crystal; space group; system; lab value; method; remark; result
FeGe2; Fmmm; +2% biaxial strain in the (110) plane; unstrained FeGe2 (I4/mcm): ordered moment 1.2 μB (for Fe); RPBE; doubtful: the run may have ended in a false, metastable or unconverged electronic or spin state; "density of states within about 0.4 eV of the Fermi energy 0.452 states/eV per atom; largest local magnetic moment (spin contribution) 1.452 Bohr magnetons"
TiBa3O5; I4/mcm; -0.5% biaxial strain in the (110) plane; -; vdW-DF2; -; theoretical VBM–CBM gap 2.78 eV
FeLiP2O7; P21; -; -; PBE+U; -; enthalpy of formation -2.54 eV/atom
AlTa3C2 MAX phase; -; -; -; DFT-LDA; doubtful: it includes the strain energy of another functional's geometry; enthalpy of formation -0.62 eV/atom
fcc Ti; -; -; "Ti (P63/mmc): density 4.5 g/cm³ (wire); Ti (fcc, Fm-3m): a = 4.02 Å (film, nanostructure, nanocrystalline, initial growth stage, ion-beam sputtered)"; DFT (PBE); -; "length of lattice vector a 4.106 angstrom; crystal density 4.593 g/cm^3; ⟨dNN⟩ 2.903 angstrom"
BiLiO3; R-3c; on the lattice of LiNbO3; unstrained BiLiO3 (Pccn): optical gap 1.7 eV (diffuse reflectance); PBE0@PBE; -; theoretical VBM–CBM gap 3.18 eV
PtCo2RuSi8; P4/mmm; -; -; DFT (PBEsol); -; "crystal density 6.390 g/cm^3; ⟨dNN⟩ 2.330 angstrom; length of lattice vector a 5.354 angstrom; c-axis length 5.790 angstrom; ⟨d⟩ from the Pt site to its 8 NNs 2.494 angstrom"
In2NSb; P-4m2; -; -; DFT (PBE); -; V/N 24.8 Å^3/atom
fluorite-type NiSi2; -; -4.5% uniaxial strain along [001], other dimensions held; -; DFT (PBE); -; "density of states within about 0.2 eV of the Fermi energy 0.287 states/eV per atom; mean Fermi velocity ⟨vF⟩ 6.581 10⁵ m/s; strain energy Es 15.56 meV per atom; tension-positive uniaxial stress -8.689 GPa"
Ni2Co3Si10; Immm; -; -; DFT (PBE); -; "length of lattice vector a 3.794 angstrom; unit cell dimension b 5.380 angstrom; c-axis length 19.04 angstrom; crystal density 4.915 g/cm^3; ⟨dNN⟩ 2.303 angstrom; shortest center-to-vertex distance in the Si coordination polyhedron 2.285 angstrom"
AlPO4; I-4; -2.25% biaxial strain in the (001) plane; -; DFT (PBEsol); without LO-TO splitting; top zone-centre optical mode 1083 cm^-1
ordered Sn1.5Si0.5C; P3m1; +1.2% biaxial strain in the (0001) plane; -; r2SCAN+rVV10; -; lattice strain perpendicular to the (0001) planes 0.016 %